Calculated properties

Q: What does PBEsol give for hexagonal HfAu₂Al (#194)?
A: The elastic constant C33 is 254.4 GPa, the elastic constant C44 is 58.82 GPa, the Poisson's ratio (Hill) is 0.340, the polycrystalline longitudinal sound velocity is 4.100 km s⁻¹, the shear sound speed (polycrystalline) is 2.017 km s⁻¹ and the elastic-constant Debye temperature T_D is 257.7 K.

Task: estimate the r2SCAN result for trigonal Sr₃Ti₂SnO₉ (#164) (-3.6% uniaxial strain along [11-20], other dimensions held).
Answer: mean electronic dielectric constant ε_∞ 4.789 and mean long-wavelength refractive index 2.188

Task: estimate the optB88-vdW result for ZrHfRu2 (Fm-3m).
Answer: average volume per atom 17.3 Å³/atom

In experiments on ZnTe (F-43m), the volume is 28.22 Å³/atom (diffraction).
Task: estimate the r2SCAN result for ZnTe (P42/mnm).
Answer: average volume per atom 30.1 Å³/atom

Task: estimate the PBEsol result for monoclinic K₂SnMg₂Te₄ (#12).
Answer: Voigt–Reuss–Hill shear modulus 11.21 GPa, VRH-averaged elastic modulus E 28.47 GPa, Poisson's ratio (Hill) 0.270, polycrystalline longitudinal sound velocity 2.931 km s⁻¹ and shear sound speed (polycrystalline) 1.645 km s⁻¹

Task: estimate the LDA result for orthorhombic SbAsS₃ (#31).
Answer: electron band mass 0.43 m₀

Task: estimate the PET-MAD-S 1.6 (machine-learned potential) result for rhombohedral Hg₄Se₃Te (#160) (+2.4% biaxial strain in the (11-20) plane, other dimensions held) (remark: without LO-TO splitting).
Answer: highest phonon wavenumber at q = 0 (without LO–TO splitting) 161 cm^-1

Task: estimate the r2SCAN result for trigonal MgLaAgP₂ (#156).
Answer: average volume per atom 22.0 Å³/atom

Task: estimate the LDA result for cubic HfOsCoGa (#216).
Answer: lowest zone-center optical phonon frequency (negative if imaginary) 184.3 cm^-1

Q: What does PBEsol give for rhombohedral In₃Al₂As₅ (#160) (+4.5% uniaxial strain along [0001], other dimensions held) (remark: without LO-TO splitting)?
A: The highest phonon wavenumber at q = 0 (without LO–TO splitting) is 331 cm^-1.

Q: What does PBEsol give for LiAu2BiCl6 (R-3)?
A: The calculated lowest direct band-gap energy E_dir is 2.237 eV.

Task: estimate the r2SCAN result for orthorhombic CoPd₅ (#65).
Answer: average volume per atom 14.5 Å³/atom

Q: What does MACE-MPA-0 (machine-learned potential) give for cubic FeRuRhGe (#216)?
A: The lowest zone-center optical phonon frequency (negative if imaginary) is 179.6 cm^-1.

Task: estimate the HSE06 result for monoclinic CdAu₂Sn (#6) (remark: doubtful: it includes the strain energy of another functional's geometry).
Answer: formation enthalpy -0.13 eV atom⁻¹

Task: estimate the PBEsol result for Cu2InGaS4 (I-4) (+5.4% shear strain between [001] and [110]).
Answer: lowest zone-center optical phonon frequency (negative if imaginary) 75.49 cm^-1

Task: estimate the r2SCAN result for tetragonal GeSi₂ (#141) (+2% uniaxial strain along [100]) (remark: without LO-TO splitting).
Answer: highest phonon wavenumber at q = 0 (without LO–TO splitting) 490 cm^-1

Q: What does r2SCAN give for orthorhombic TaMo₂VSi₄ (#25)?
A: The density of states N(E) averaged over approximately E_F ± 0.2 eV is 0.518 states/eV per atom.

Q: What does MACE-MPA-0 (machine-learned potential) give for cubic LiAgSe (#216)?
A: The formation enthalpy is -0.56 eV atom⁻¹.

Q: What does MS1 give for AgInSiSe4 (I-4)?
A: The electron band mass is 0.21 m₀.

Task: estimate the r²SCANh result for monoclinic Ti₂N₂O (#12).
Answer: average volume per atom 10.8 Å³/atom

Task: estimate the r2SCAN result for rhombohedral YAgSSe (#166).
Answer: harmonic mean of the directional hole effective masses 1.162 m₀

Task: estimate the HSE06 result for Cu2InAlSeS3 (P1).
Answer: highest Γ-point phonon frequency of the simulation cell 425.1 cm^-1 and E_mix (ref. Cu₂InAlS₄ and Cu₂InAlSe₄, both I4̄) 4.319 meV per atom

Task: estimate the PBEsol result for hexagonal HfCuIn (#194).
Answer: formation enthalpy -0.17 eV atom⁻¹

As measured, SrCd2P2 (P-3m1) has a band gap of 1.29 eV (a direct gap, at 298 K, by photoluminescence, on a powder).
Q: What does GLLB-SC give for trigonal SrCd₂P₂ (#164)?
A: The calculated E_gap is 1.61 eV.

Q: What does r²SCAN+rVV10 give for monoclinic Ge₂S₃Se (#6)?
A: The harmonic mean of the directional hole effective masses is 0.497 m₀.

Task: estimate the r2SCAN result for In4Ga2P5As (P3m1).
Answer: harmonic mean of the directional hole effective masses 0.196 m₀

When TaSe2 (P63/mmc) is measured, the volume is 21.58 Å³/atom (diffraction).
Task: estimate the HSE06+D3(BJ) result for 3R-tantalum diselenide (#160).
Answer: average volume per atom 20.4 Å³/atom

Task: estimate the HSE06+D3 result for orthorhombic Br₃F (#36).
Answer: calculated E_gap 3.02 eV

In experiments on unstrained MnO (Fm-3m), the ordered moment is 4.79 μB (for Mn).
Q: What does TASK give for orthorhombic manganese(II) oxide (#36) (-1% biaxial strain in the (001) plane)?
A: The largest on-site spin moment is 4.482 μ_B.

Q: What does MACE-MPA-0 (machine-learned potential) give for tetragonal WNbMoAl (#99)?
A: The lowest zone-center optical phonon frequency (negative if imaginary) is 99.20 cm^-1.

Task: estimate the SevenNet-l3i5 (machine-learned potential) result for monoclinic GaAlB₂N₄ (#8) (-2.4% biaxial strain in the (100) plane).
Answer: ΔE vs. the undeformed cell 17.43 meV per atom and mean biaxial stress (tension positive) -14.30 GPa

Task: estimate the PBEsol result for rhombohedral SnSiGe₂ (#160) (at 0.5 GPa).
Answer: density of states N(E) averaged over approximately E_F ± 0.2 eV 0.057 states/eV per atom